Calculated properties

rhombohedral BiI3, ultrathin sheet, 1 layer by DFT (LDA) → electron affinity 4.32 eV
F4Pb (space group I4/mmm), ultrathin sheet, 1 layer by r²SCAN+D3(BJ) → ionization potential 11.07 eV
GaS (space group R3m) by PET-MAD-S 1.6+D3(BJ) (machine-learned potential) → volume 21.3 Å³ per atom [observed: GaS (P63/mmc): volume = 21.57 Å³/atom (diffraction)]
B3 OZn by DFT-PBE → shear modulus (Hill average) 40.70 GPa, Young's modulus (Hill average) 110.5 GPa, elastic constant C11 156.3 GPa, elastic constant C12 116.1 GPa, elastic constant C44 65.01 GPa [observed: OZn (P63mc): shear modulus = 44.2 GPa, Young's modulus = 123 GPa (298 K, isotropic average from single-crystal elastic constants)]
(11-20) ordered CuIn0.5Al0.5O2 surface (space group R-3m), 6.1 Å film by DFT-PBE → ionization potential 4.52 eV
GaSc3N4 (space group P4/mmm), Si substituting for N (next to 6 Sc), 6.25% Si by DFT-PBE (remark: doubtful) → net spin moment of the cell 0.125 μB, largest spin moment on one atom 0.022 μB
(0 0 1) rock-salt SSr surface (space group Fm-3m), 17.9 Å film by DFT-PBEsol → electron affinity 2.29 eV
MoSTe (space group P63mc), ultrathin sheet, 2 layers by DFT-PBEsol → work function 3.45 eV